Q: What does MACE-MPA-0 (machine-learned potential) give for Sn substituting for Ga in hexagonal Zr₃Nb₂Ga₃ intermetallic (P6₃/mcm, no. 193) (1 in 12)?
A: The substitutional energy is 0.2 eV.

Q: What does PBEsol give for the (0001) surface of hexagonal diamond Sn (P63/mmc) (15.1 Å film, hydrogen-capped)?
A: The ionization potential is 4.4 eV.

Q: What does PBE+D3(BJ) give for a neutral Te vacancy (site 2 of 4) in WMoTe4 (P21/m) (24-atom cell, from the pure elements)?
A: The defect formation energy is 2.6 eV.

Q: What does Stillinger-Weber (force field) give for cubic ordered Cd₀.₂₅Hg₀.₇₅Se (P4̄3m, no. 215)?
A: The atomic volume is 28 Å3/atom.

Task: estimate the HSE06@PBE result for the (11-20) surface of Pb2SSe (R3m) (8.4 Å film).
Answer: calculated E_g^dir 1.690 eV
When bulk PbS0.5Se0.5 (alloy, Fm-3m) is measured, the band gap is 0.33 eV (300 K).

Task: estimate the PBE result for orthorhombic NbPSe(100) surface (Immm, no. 71) (5.1 Å film).
Answer: electronic density of states near the Fermi level (within about 0.2 eV) 0.681 states/eV per atom

Task: estimate the rigid-ion Morse (force field) result for B1 zinc monoxide.
Answer: atomic volume 9 Å3/atom
Experiment gives ZnO (P63mc) a volume of 11.90 Å³/atom (293 K, diffraction).

Task: estimate the PBEsol result for monoclinic ordered Hf₀.₅Ti₀.₅O₂ (C2, no. 5).
Answer: a 5.499 Å, unit-cell parameter b 5.506 Å, lattice parameter c 5.679 Å, density 6.377 g cm⁻³, ⟨d_NN⟩ 1.938 Å and avg. distance from Hf to its 6 NNs 2.055 Å
Experimentally, Hf0.5Ti0.5O2 (Pbcn) has a density of 7.21 g/cm³.